compound	symmetry	functional	theoretical band gap [eV]	experiment
BGaS₄Zn	I4̄, No. 82	r²SCANh	3.80	-
F₅OV₃	Pmn2₁, No. 31	DFT (r2SCAN)	0.61	-
C₆Cl₆O₂	C2/m, No. 12	r²SCAN+D4	1.38	-
CsNaZnCl4	I-4	r²SCANh	6.14	-
RbKO	F-43m	hybrid DFT (HSE06)	2.87	-
vacancy-ordered double perovskite Br₆Rb₂Te	-	rev-vdW-DF2	1.78	optical gap 2.07 eV (powder, UV-visible absorption edge)
CrO₃	C2/m, No. 12	hybrid DFT (HSE06)	2.55	CrO3 (Ama2): optical gap 2.0 eV (crystalline)
Lu2Hf2O7	P-4m2	r²SCAN+rVV10	2.34	-
La3GdO6	P3m1	DFT (r2SCAN)	4.26	-
Ruddlesden-Popper Ba₂O₄Pb	I4/mmm, No. 139	HSE06 with spin-orbit coupling	2.50	band gap 1.45 eV (powder, diffuse reflectance)
BeCO₃	R3c, No. 161	r²SCAN+rVV10	5.30	-
KAgThS3	Cmcm	an optimally tuned hybrid with spin-orbit coupling	4.02	-